Computed values

With DFT (r2SCAN), we obtain for Hf3IrC2 [P63/mmc] a bulk modulus of 220 GPa.

With DFT (r2SCAN), we obtain for a (001)-oriented surface of Mn(N2H4)(SO4) [Pccn] a surface energy γ of 0.59 J/m^2.

Calculations on Mn3W2O8 [C2/c] with r2SCAN+U yield a volume per atom of 12.9 Å³/atom.

With DFT (r2SCAN), we obtain for Co2Pd3ZnAl3 [I4mm] (remark: the magnetic order is undecided) a maximum on-site magnetic moment of 1.68 μ_B, a magnetic polarization J of 0.00 T, a modulus of the electron spin polarization P(E_F) of 0.00 % and a magnetic energy difference ΔE = E_other − E_FM (lowest-energy other order) of -1 meV per magnetic atom.

With DFT (r2SCAN), we obtain for the (110) surface of Ba3Si(BF4)4F6 [P1] a surface energy γ of 0.31 J/m^2.

With DFT (r2SCAN), we obtain for cubic pyrochlore bismuth pyrotitanate(210) surface (remark: perhaps lowered by a distortion) a surface energy γ of 0.65 J/m^2.

With DFT (r2SCAN), we obtain for CdAuS2 [Cmmm] a net spin moment of 0.00 μB per atom.

Calculations on YPd4Ga3 [P63/mmc] with DFT (r2SCAN) yield a shear modulus μ of 38 GPa and a tensile modulus of 103 GPa.

Calculations on In2Ge2Te(101) surface [I41/amd] with r2SCAN+rVV10 yield a vacuum work function of 4.35 eV.

Calculations on BaBiCuF7 [P21/c] with DFT (r2SCAN) yield a volume per atom of 14.6 Å³/atom.

With r2SCAN+rVV10, we obtain for LiGdHfO4 [Pnma] a volume per atom of 11.9 Å³/atom.

With r2SCAN+rVV10, we obtain for Mn3InGaAs4 [R3m] a net spin moment of 0.00 μB per atom.

Calculations on Sr2MoOS3 [P1] with DFT (r2SCAN) yield a maximum on-site magnetic moment of 1.16 μ_B, a magnetic polarization J of 0.01 T, a modulus of the electron spin polarization P(E_F) of 1 % and a magnetic energy difference ΔE = E_other − E_FM (lowest-energy other order) of -40 meV per magnetic atom.

With HSE06 with spin-orbit coupling, we obtain for ThTaN3 [Pnma] an offset of the lowest direct bandgap above the fundamental bandgap (HSE06 hybrid functional with spin–orbit interaction) of 0.00 eV and a HSE06 band gap reduction due to spin-orbit coupling of 0.09 eV.

Calculations on Ga2SiTe5 [Cc] with r2SCAN+rVV10 yield a volume per atom of 31.6 Å³/atom.

Calculations on Ti4Mn [R-3c] with DFT (r2SCAN) yield a shear modulus μ of 31 GPa and a tensile modulus of 84 GPa.

Calculations on ordered CoIn0.5Al0.5O3 [R3] with r2SCAN+U yield a net spin moment of 0.00 μB per atom.

Calculations on Pt3Se2 [P-3m1] with r2SCAN+rVV10 yield a volume per atom of 26.2 Å³/atom.

With DFT (r2SCAN), we obtain for CaTiRhAgBi3 [Pmm2] a ρ of 8.79 g/cm³, an energy relative to competing phases of 147 meV per atom, a cohesive energy E_c of 3.52 eV/atom and a DOS(E_F) of 0.33 per eV per atom.

With DFT (r2SCAN), we obtain for BaSn2O5 [Pbam] a volume per atom of 15.0 Å³/atom.

Calculations on vanadium(II) oxide [P-6m2] with r2SCAN+U yield a volume per atom of 9.8 Å³/atom. Experiment gives VO (Fm-3m) a volume of 8.57 Å³/atom (diffraction).

Calculations on the (110) surface of GeTc2O6 [Pbcn] with DFT (r2SCAN) yield a surface energy γ of 1.62 J/m^2.

Calculations on Fe7Al8 [C2/m] with DFT (r2SCAN) yield a ρ of 5.23 g/cm³, an energy relative to competing phases of 32 meV per atom, a cohesive energy E_c of 4.31 eV/atom and a DOS(E_F) of 0.32 per eV per atom.

Calculations on CuCdAlS3 [Cm] with DFT (r2SCAN) yield a bulk modulus of 76 GPa.

With r2SCAN+rVV10, we obtain for SnVO3F [P21/c] a net spin moment of 0.00 μB per atom.

Calculations on Mn4TiN4 [P-43m] with DFT (r2SCAN) yield a ρ of 5.12 g/cm³, a cohesive energy E_c of 4.69 eV/atom and a DOS(E_F) of 0.021 per eV per atom.

With PBEsol+DMFT at 600 K with a fixed double counting, paramagnetic, we obtain for Lu6Co19Ru4 [F-43m] (double counting: fixed, kelvin: 600) a charge gap of the paramagnetic DMFT solution of 0.0 eV, a m*/m_band (DMFT) of 1.90, a Sommerfeld coefficient γ per formula unit from DMFT of 337.6 mJ/(mol K²), a largest long-lived local moment along one axis in paramagnetic DMFT of 0.90 μ_B and a largest equal-time local moment along one axis in DMFT of 1.68 μ_B.

With DFT (r2SCAN), we obtain for Y2CrNiSi4(110) surface [Pmmn] a surface energy γ of 1.55 J/m^2.

Calculations on CoAlO3 [R3c] with r2SCAN+U yield a shear modulus μ of 167 GPa and a tensile modulus of 414 GPa.

With DFT (r2SCAN), we obtain for Ti3Mo [R-3m] a formation energy per atom of -0.02 eV/atom.

Calculations on the (10-11) surface of Sr7Sc6ZrO18 [R-3] with DFT (r2SCAN) yield a surface energy γ of 1.09 J/m^2.

With DFT (r2SCAN), we obtain for Sc5Ni2 [C2/c] a volume per atom of 20.1 Å³/atom.